Formula & Symmetry & System & Method & Remark & Result & expt. \\
\hline
B2 TiPt & Pm-3m & - & WC & - & reflectance at 589 nm 38.36 %; refractive index at 589 nm 1.645; extinction coefficient at 589 nm 1.918; refractive index at 193 nm 1.924; extinction coefficient at 193 nm 1.879 & - \\
C4H6 & C2/m & - & DFT-LDA & doubtful & hole mass (harmonic mean over directions) 1.026 m_e & - \\
TiP-type AsHf & - & ε$_{biax}$ = +3% in the (0001) plane & r²SCAN & doubtful: two programs disagree under PBEsol & extinction coefficient at 589 nm 2.614 & - \\
C3H3BrO2 & Cmc21 & at 3 GPa & r2SCAN+D3(BJ) & - & onset of strong absorption (10 per μm) 3.007 eV; reflectance at 589 nm 13.45 %; refractive index at 589 nm 2.158; extinction coefficient at 589 nm 0.000; refractive index at 193 nm 1.871; extinction coefficient at 193 nm 0.832 & - \\
Al$_{4}$CO$_{4}$ (aluminium tetraoxycarbide) & Cmc2$_{1}$ & - & HSE06@PBE & - & theoretical band gap 5.14 eV & - \\
CS14 & R-3m & +3% biaxial strain in the (0001) plane & M06-2X & - & theoretical band gap 5.95 eV & - \\
Cu$_{3}$S$_{3}$TaTe & R3m & - & GGA-PBEsol & - & lattice constant a 7.985 Å; lattice constant c 9.231 Å; density 5.818 g/cm³; mean distance to the nearest neighbour 2.346 Å & - \\
BeHg$_{3}$Te$_{4}$ & P-4m2 & - & r²SCAN & - & volume 32.0 Å³/atom & - \\
HfO & P-62m & -2% uniaxial strain along [11-20] & HSE & - & theoretical band gap 0.42 eV & - \\
AuGa$_{3}$O$_{6}$ & P-1 & - & GGA-PBEsol & - & energy of formation -1.46 eV/atom & - \\
Fe5CoPd6 & Immm & - & GAM & doubtful: it includes the strain energy of another functional's geometry & energy of formation -0.05 eV/atom & - \\
wurtz-stannite CdCu$_{2}$Se$_{4}$Si & - & - & M05 & - & theoretical band gap 2.59 eV & - \\
ordered In$_{0.25}$Sc$_{0.75}$N & R3m & ε$_{biax}$ = +1.2% in the (0001) plane & GW (G0W0 from r2SCAN) & - & theoretical smallest direct gap 2.627 eV & - \\
GeS (germanium(II) sulfide) & Imma & - & vdW-DF-cx & - & volume 27.4 Å³/atom & GeS (Pnma): volume 20.54 Å³/atom (diffraction) \\
rock-salt NaCl & Fm-3m & ε$_{biax}$ = +1.5% in the (110) plane & r²SCAN & - & hole mass (harmonic mean over directions) 1.400 m_e; energy relative to the unstrained cell 0.614 meV/atom; mean in-plane stress, positive in tension 0.554 GPa & - \\
ordered Mg$_{0.4}$Zn$_{0.6}$Se & Imm2 & at the lattice parameters of Mg$_{2}$Zn$_{3}$S$_{5}$ & GGA-PBEsol & - & mean electron mass 0.15 m_e & - \\
Co4Pt3 & Imm2 & - & GAM & doubtful: it includes the strain energy of another functional's geometry & energy of formation -0.01 eV/atom & - \\
Al$_{2}$As$_{3}$Ga & P3m1 & ε$_{biax}$ = +3.6% in the (0001) plane & TPSSh & - & theoretical smallest direct gap 1.249 eV & - \\
CaGeTe$_{2}$ & P4/mmm & - & GGA-PBEsol & - & volume 28.6 Å³/atom & - \\
Cs2InBr5 & P4/mmm & on the lattice of Cs2InCl5 & GGA-PBEsol & doubtful & hole mass (harmonic mean over directions) 0.901 m_e & - \\
BaBrLaO$_{2}$ & I4mm & at the lattice parameters of LaPbO$_{2}$Br & SevenNet-l3i5+D3(BJ) (machine-learned potential) & - & elastic constant C44 11.72 GPa; Poisson's ratio (Hill average) 0.320; longitudinal speed of sound in a polycrystal 3.532 km/s; transverse speed of sound in a polycrystal 1.817 km/s; elastic Debye temperature 216.0 K & - \\
RuCo4NiTi2 & R-3m & - & PET-OMat-S (machine-learned potential) & - & bulk modulus 176 GPa & - \\
Ag2Zn3Al3 & R32 & - & HSE & - & volume 16.3 Å³/atom & - \\
ordered In$_{0.5}$Al$_{0.5}$S & R-3m & - & GGA-PBEsol & - & density of states within about 0.2 eV of the Fermi level 0.096 states/eV per atom; shear modulus (Hill average) 25.97 GPa; Young's modulus (Hill average) 68.56 GPa; elastic constant C11 118.9 GPa; elastic constant C12 37.18 GPa; elastic constant C13 34.39 GPa & - \\
S$_{3}$SeVZr & Pm & +1.5% axial strain along [010] at fixed cross-section & rVV10 & - & net moment 0.17 μB/atom & - \\
Cu3BiSe4 & P-43m & - & HSE & - & density of states within about 0.2 eV of the Fermi level 0.275 states/eV per atom & - \\
Ag$_{3}$P$_{11}$ & Cm & - & SCAN & - & mean electron mass 0.51 m_e & - \\
C3H3N7S3 & P-1 & - & optB86b-vdW & - & theoretical band gap 0.91 eV & - \\
BeGa$_{2}$Te$_{4}$ & I-4 & under biaxial strain of +2% in the (001) plane, other dimensions fixed & RS-DDH & - & theoretical smallest direct gap 1.711 eV & - \\
Br$_{10}$CsP$_{2}$Rb$_{3}$ & Pmm2 & under 0.5 GPa & DD-PBE0+SOC & - & theoretical band gap 4.16 eV & - \\
CrTiSiC3 & P3m1 & - & WC & - & density of states within about 0.2 eV of the Fermi level 0.368 states/eV per atom; spin polarisation near the Fermi level 15.06 %; largest spin moment on one atom 1.494 μB & - \\
Br$_{6}$C$_{6}$ & P2$_{1}$/c & - & HSE06+D3 & - & volume 23.1 Å³/atom & - \\